First-principles data

| crystal | space group | theory | thermal expansion coefficient along the c axis at 300 K from a machine-learned potential [×10⁻⁶ K⁻¹] | measured |
|---|---|---|---|---|
| NiZnGe | F-43m | a learned potential, quasi-harmonic to first order, on a structure that the potential relaxed and DFT didn't | 13.3 | - |
| zinc-blende MgSe | - | a learned potential, quasi-harmonic to first order, on a structure that the potential relaxed and DFT didn't | 5.4 | - |
| Zn2Mn3O5 | Cm | PET-OMat, quasi-harmonic to first order, on a structure that the potential relaxed and DFT didn't | -1.2 | Mn0.6Zn0.4O (alloy, Fm-3m): linear thermal expansion coefficient = 10.5 10⁻⁶/K (298 K, synchrotron powder XRD) |